Computed values

PBE run on TaTiSi2, (100)-oriented film, ~7 Å thick, indexed on the ordered crystal's axes finished: density of electronic states g(E) within roughly 0.2 eV on either side of the Fermi level = 0.723 states/eV per atom
PBEsol run on In2SbAs [P-4m2], Sn_{In} defect, 1/16 substitution (remark: doubtful) finished: energy of substitution = 0.35 eV
MACE-MPA-0 (machine-learned potential) run on SnGeO4 [P21/c] finished: atomic volume = 10.2 A^3/atom
PBEsol run on CaSi, (100)-oriented film, ~11 Å thick finished: cell length a = 3.864 Å, b-axis length = 10.66 Å, mean distance to the closest neighbouring atom = 2.724 Å, thickness between the outermost atoms = 9.002 Å
PBEsol run on MgAg2La [Fm-3m] finished: density = 6.927 g cm⁻³, mean distance to the closest neighbouring atom = 3.090 Å, cell length a = 7.136 Å, average distance d_avg from Mg to the 8 nearest atoms = 3.090 Å, average distance d_avg from Ag to the 8 nearest atoms = 3.090 Å
MACE-MPA-0+D3(BJ) (machine-learned potential) run on ZrTi3Se8, ultrathin sheet (remark: doubtful: the cell and its end members may not have kept one structure) finished: alloy formation energy referenced to the corresponding TiSe2 and ZrSe2 sheets = 13.09 meV/atom
optB86b-vdW run on Al5GaSe6, ultrathin sheet (remark: doubtful) finished: EA = 3.80 eV
LDA run on α-GeSe [Pnma], ultrathin sheet, 4 monolayers finished: EA = 3.99 eV; vs lab value: GeSe (Pnma): electron affinity 4.27 eV (ionisation energy less the band gap)
PBE+D3 run on CdSnPSb(11-20) slab [R3m], slab thickness = 6.6 Å (remark: doubtful: it includes the strain energy of another functional's geometry) finished: surface energy γ = 0.63 J m⁻²
PET-OMAD-S (machine-learned potential) run on In2GaAs2Sb [P3m1], Zn substituting for Ga, 1 in 4 finished: energy of substitution = 0.29 eV
SevenNet-0+D3(BJ) (machine-learned potential) run on layered hexagonal AlN, O_{N} defect, 1/24 substitution finished: energy of substitution = -2.38 eV
PBEsol run on Na2HPO4 [P21], N_{O} defect (site 4 of 4), 1/16 substitution finished: energy of substitution = 5.34 eV
WC run on WGeSi(010) slab [Cmcm], slab thickness = 16.1 Å (remark: doubtful: it includes the strain energy of another functional's geometry) finished: surface energy γ = 2.11 J m⁻²
r2SCAN run on In4AlSb5 [Cm], Si_{In} defect (site 1 of 4), 1/12 substitution (remark: doubtful) finished: energy of substitution = 1.46 eV
PET-OMat-S (machine-learned potential) run on AgCrSeTe [R3m] finished: C44 = 2.60 GPa, VRH Poisson's ratio = 0.455, longitudinal wave velocity of the polycrystalline aggregate = 2.970 km s⁻¹, transverse elastic wave velocity in the polycrystal = 0.858 km s⁻¹, Debye temperature derived from elastic moduli = 95.97 K
PBE run on wurtzite GaSb [P63mc], Te_{Sb} defect, 12.5% Te-doped finished: theoretical energy gap between occupied and unoccupied states = 0.000 eV
r2SCAN run on Hf3Ti3C2N4 [Cm], Zr_{Ti} defect (next to 1 C and 5 N), 1/9 substitution finished: density of electronic states g(E) within roughly 0.4 eV on either side of the Fermi level = 0.288 states/eV per atom
revPBE+D3(BJ) run on AgAl3 [Cmmm], neutral Al_{Ag} defect, in the silver-rich limit, using a cell of 32 atoms (remark: doubtful: it includes the strain energy of another functional's geometry) finished: energy of formation = 0.02 eV
PBE+D3 run on BiSbSeTe2 [R3m], ultrathin sheet, 2 monolayers finished: theoretical energy gap = 0.43 eV
GLLB-SC run on 2H-ZnS(11-20) slab, slab thickness = 3.8 Å finished: theoretical lowest direct band-gap energy E_dir = 5.416 eV; vs lab value: bulk ZnS (2H, P63mc): band gap 3.91 eV (2 K, gap at Gamma)
r2SCAN run on B3PAsSb [P3m1] (remark: doubtful: it includes the strain energy of another functional's geometry) finished: formation energy per atom = 0.03 eV per atom
LDA run on Sc2InGaO6 [R3] finished: electron effective mass m* = 0.38 m_0
r2SCAN run on Al [Fm-3m], (111) surface, 21.0 Å film finished: electron work function = 4.05 eV; vs lab value: work function 4.24 eV ((111) face, clean surface)
PET-MAD-S 1.6 (machine-learned potential) run on Sc2In2Al3GaN8 [C2/m] finished: atomic volume = 10.2 A^3/atom
PW91 run on rock-salt TiN(001) slab [Fm-3m], slab thickness = 10.6 Å (remark: doubtful: it includes the strain energy of another functional's geometry) finished: surface energy γ = 1.25 J m⁻²
GW (G0W0@PBE) run on MgHgS2 [P-4m2] finished: theoretical energy gap = 1.91 eV
LDA run on Hf2CO [R-3m], N_{C} defect, 25% N-doped finished: density of electronic states g(E) within roughly 0.4 eV on either side of the Fermi level = 0.265 states/eV per atom
PBEsol run on body-centered cubic Sr(311) slab, slab thickness = 9.4 Å finished: surface energy γ = 0.46 J m⁻²
LDA run on Ta3Ge2Si4, (001) film, about 13 Å thick ({0001} on the underlying hexagonal axes), with Sn for the outermost Si finished: electron work function = 4.43 eV
PBEsol run on In2BAs3(11-20) slab [P3m1], slab thickness = 8.0 Å finished: ionisation energy = 4.84 eV
PBE+D3 run on laitakarite (Bi4Se3) [R-3m], neutral C_{i} defect, cell size N_atoms = 28 finished: theoretical energy gap between occupied and unoccupied states = 0.000 eV
PET-OMat-S (machine-learned potential) run on MgZn2O3 [P3m1], Cu_{Mg} defect (site 2 of 2), 1/6 substitution finished: energy of substitution = 4.90 eV